Computed values

compound; space group; case; theory; remark; result; measured
YVO4; Cmcm; -; PBEsol; without LO-TO splitting; highest-frequency Γ mode without LO–TO splitting 938 cm^-1; YVO4 (I41/amd): highest zone-centre phonon = 891.1 cm⁻¹ (Raman)
YTeH; C2/m; -; rVV10; doubtful; CBM effective mass 1.22 mₑ; -
ScTaP2; R-3m; -; MACE-MPA-0 (machine-learned potential); without LO-TO splitting; highest-frequency Γ mode without LO–TO splitting 340 cm^-1; -
MgZrAuZn; F-43m; lattice fixed to that of MgZrAuAg; WC; -; "average DOS within approximately ±0.2 eV of the Fermi level 0.427 states/eV per atom; average Fermi velocity 5.544 10⁵ m/s"; -
Na3TaSe4; I-42m; -; MACE-MPA-0 (machine-learned potential); -; bulk modulus 22 GPa; -
CuBTeSe; Cc; -; PBEsol; -; "ρ 6.200 g/cm3; nearest-neighbor distance averaged over all atoms 2.208 Å; lattice constant a 7.703 Å; lattice constant b 7.703 Å; unit-cell parameter c 6.280 Å; β (conventional cell) 126.1 deg"; -
Ba4As2HBr; R-3m; under biaxial strain of +1.5% in the (0001) plane; r²SCAN; -; "elastic strain energy 2.063 meV/atom; direction-averaged in-plane stress σ_ip (positive for tension) 0.600 GPa"; -
BiSbTe5; Cm; under uniaxial strain of -1% in the [010] direction; r²SCAN+D3(BJ); -; "maximum first-shell bond length around antimony 3.470 Å; mean transverse normal strain 0.303 %"; -
InAlO3; R3m; under biaxial strain of -3.6% in the (11-20) plane; LAK; -; calculated smallest direct gap 3.494 eV; -
Nb8Ag; I4/mmm; under biaxial strain of +0.5% in the (001) plane; PBEsol; -; lowest ω_opt(Γ) (< 0 if imaginary) 102.9 cm^-1; -
Sr2Al2O5; C2/m; -; AM05; -; calculated smallest direct gap 4.056 eV; -
BeAgVO4; I-4; -; PBEsol; -; bulk modulus 79 GPa; -
MgCdZn2TeSe3; Cm; +1.5% shear strain between [010] and [001]; PBEsol; doubtful; "average ε_∞ 7.124; long-wavelength index of refraction (isotropic average) 2.669"; -
Ti4GaSn; P-6m2; under biaxial strain of -1.5% in the (11-20) plane; r²SCAN; -; lowest ω_opt(Γ) (< 0 if imaginary) 89.80 cm^-1; -
BaCaHg2Al2; P-3m1; -; HSE06; -; bulk modulus 44 GPa; -
CsRbMg3SiAs4; P2; shear strain of +4.5% between the [010] and [100] directions; DD-RSH-CAM; -; calculated electronic band gap 2.06 eV; -